Q: What does PBE give for Sn8AuPd (C222)?
A: The volume is 25.6 Å³ per atom.

Task: estimate the MACE-MPA-0+D3(BJ) (machine-learned potential) result for Zn2Be3Mg3S8 (C2/m) (remark: without LO-TO splitting).
Answer: top optical phonon 679 cm⁻¹

Q: What does HSE06@PBE give for Ga5Al3N8 (P3m1)?
A: The calculated smallest direct gap is 3.885 eV.

Task: estimate the r2SCAN result for Pt2Fe3 (P4/mmm) (spin polarisation off).
Answer: density of states within about 0.4 eV of the Fermi level 1.733 states/eV per atom

Task: estimate the SevenNet-l3i5 (machine-learned potential) result for SnGeSiO6 (P2) (remark: without LO-TO splitting).
Answer: top optical phonon 1060 cm⁻¹

Task: estimate the r2SCAN result for Mg4SSe3 (Pm).
Answer: calculated smallest direct gap 3.484 eV

Task: estimate the r2SCAN result for Pd (Fm-3m).
Answer: bulk modulus 186 GPa
When it is measured, the bulk modulus is 180.8 GPa (fcc).

Q: What does MACE-MPA-0 (machine-learned potential) give for GaInN2 (Pmn21) (uniaxial strain ε = +2% along [010])?
A: The volume is 13.9 Å³ per atom.

Q: What does r2SCAN give for HfIn2MgO6 (P-3m1) (uniaxial strain ε = +0.75% along [11-20]) (remark: doubtful)?
A: The hole mass (harmonic mean over directions) is 1.695 m_e.

Q: What does r2SCAN give for NbCrN2 (R-3m) (remark: doubtful: it relaxed to a cell whose proportions differ from the given one's by over 8%)?
A: The net moment is 0.61 μB per atom.

Task: estimate the LDA result for ZnCdS2 (P-4m2).
Answer: volume 21.2 Å³ per atom

Task: estimate the r²SCAN+rVV10 result for boron nitride (P-6m2) (+1.5% (0001) biaxial strain) (remark: without LO-TO splitting).
Answer: top optical phonon 1286 cm⁻¹
In the lab, unstrained BN (hexagonal, AA' stacking, P63/mmc) shows a highest zone-centre phonon of 1367 cm⁻¹ (infrared spectroscopy).

Q: What does HSEsol give for Sn5Ge3Si4 (P3m1) (uniaxial strain ε = -4.5% along [1-100])?
A: The calculated band gap is 0.00 eV.

Task: estimate the PBEsol result for TiPbO2S (P4mm).
Answer: volume 16.4 Å³ per atom

Task: estimate the revTPSS result for Sn2Mn3Zr3 (P-6m2) (in the Ti3Mn3Sn2 lattice).
Answer: net moment 0.90 μB per atom

Q: What does PBE give for InAl3P4 (Amm2) (on the lattice of InAl3As4)?
A: The mean distance to the nearest neighbour is 2.495 Å and the mean distance from the P site to its 4 nearest neighbours is 2.531 Å.

Q: What does PBEsol give for Ag3Ni (Pm-3m) (remark: doubtful)?
A: The density of states within about 0.2 eV of the Fermi level is 0.565 states/eV per atom.

Task: estimate the PET-MAD-S 1.6 (machine-learned potential) result for B4Al2P5As (Pmm2) (remark: without LO-TO splitting).
Answer: top optical phonon 755 cm⁻¹

Task: estimate the PBE result for TaBiBa2S6 (Fm-3m).
Answer: volume 27.0 Å³ per atom

Task: estimate the MACE-MPA-0+D3(BJ) (machine-learned potential) result for Al4P3As (Amm2).
Answer: bulk modulus 100 GPa

Q: What does LDA give for PbMgCl2Br2 (Cm)?
A: The hole mass (harmonic mean over directions) is 0.953 m_e.

Task: estimate the PBE result for Ag3CsO2 (P-3m1).
Answer: lattice constant a 5.801 Å, lattice constant c 5.708 Å, density 4.877 g/cm³ and mean distance to the nearest neighbour 2.358 Å

Task: estimate the PET-OMAD-S (machine-learned potential) result for NbTiGe2Si2 (C2) (under +0.75% shear between [100] and [010]).
Answer: energy relative to the unstrained cell 0.234 meV/atom and shear stress 0.713 GPa

Q: What does PBE give for SnZn4GeSi2N8 (P1) (-1% (001) biaxial strain)?
A: The calculated band gap is 2.00 eV.

Task: estimate the PBEsol result for GeSi13 (R3).
Answer: energy of formation 0.00 eV per atom

Q: What does SevenNet-0 (machine-learned potential) give for FeLaSi (P4/nmm) (uniaxial strain ε = -1.5% along [001]) (remark: without LO-TO splitting)?
A: The top optical phonon is 386 cm⁻¹.

Task: estimate the GFN1-xTB (tight binding) result for Si3Ge2Sn (P3m1).
Answer: volume 24.1 Å³ per atom

Task: estimate the PBE result for In2Sn5 (C2/m).
Answer: volume 28.1 Å³ per atom

Q: What does PBE give for CdNiHo4 (F-43m)?
A: The volume is 25.2 Å³ per atom.

Q: What does PW91 give for Zn2HgCd2S5 (Cm)?
A: The mean electron mass is 0.12 electron masses.

Task: estimate the PBEsol result for R-niobium(V) oxide (uniaxial strain ε = -1% along [100]).
Answer: hole mass (harmonic mean over directions) 1.942 m_e, energy relative to the unstrained cell 0.847 meV/atom and uniaxial stress, positive in tension -1.892 GPa

Q: What does PBE give for InAlAsBi (Pmm2)?
A: The shear modulus (Hill average) is 22.03 GPa, the Young's modulus (Hill average) is 56.51 GPa, the Poisson's ratio (Hill average) is 0.283, the longitudinal speed of sound in a polycrystal is 3.579 km/s, the transverse speed of sound in a polycrystal is 1.969 km/s and the elastic Debye temperature is 207.8 K.